First-principles data

L10 NiFe, under biaxial strain of -2.4% in the (001) plane / LDA / density of states within about 0.2 eV of the Fermi energy: 0.811 states/eV per atom / Fermi-surface average of v_F: 3.787 10⁵ m/s / spin polarisation in the vicinity of the Fermi level: -8.78 % / highest spin moment of any atom: 2.293 μB; vs experiment: unstrained NiFe (alloy, Fm-3m): ordered moment = 2.6 μB (for Fe, neutron diffuse scattering)